{"formula": "ZnPtY2", "sg": "Amm2, orthorhombic", "xc": "r2SCAN+SOC", "volume [Å³ per atom]": 22.6}
{"formula": "3R-tantalum disulfide", "xc": "rev-vdW-DF2", "volume [Å³ per atom]": 19.2, "observed": "TaS2 (Fmm2): volume 35.06 Å³/atom (diffraction)"}
{"formula": "CdMgSSe", "sg": "P3m1, trigonal", "xc": "GGA-PBEsol", "volume [Å³ per atom]": 25.3}
{"formula": "Nb4AsP3", "sg": "C2, monoclinic", "case": "-0.75% isotropic strain within the (001) plane", "xc": "r²SCAN", "volume [Å³ per atom]": 16.2}
{"formula": "WDyO4", "sg": "Cmmm, orthorhombic", "xc": "r²SCAN", "volume [Å³ per atom]": 13.1}
{"formula": "rubidium hexachlorostannate (Rb2SnCl6)", "sg": "P-3m1, trigonal", "xc": "GGA-PBEsol", "volume [Å³ per atom]": 29.0, "observed": "Rb2SnCl6 (Fm-3m): volume 28.94 Å³/atom (diffraction)"}
{"formula": "ZnCoHf", "sg": "Cmcm, orthorhombic", "xc": "GGA-PBEsol", "volume [Å³ per atom]": 14.6}
{"formula": "MgAgSe2O6", "sg": "C2/m", "xc": "GGA-PBEsol", "volume [Å³ per atom]": 14.6}
{"formula": "Al2Ga3TlSb6", "sg": "P3m1, trigonal", "xc": "r²SCAN", "volume [Å³ per atom]": 30.4}
{"formula": "Al3AgAs2Se2", "sg": "P-4m2, tetragonal", "xc": "N12-SX", "volume [Å³ per atom]": 23.7}
{"formula": "Nb2AlLuO8", "sg": "Cm, monoclinic", "xc": "r²SCAN", "volume [Å³ per atom]": 13.3}
{"formula": "ScAlSn", "sg": "I4/mmm", "xc": "GGA-PBEsol", "volume [Å³ per atom]": 20.5}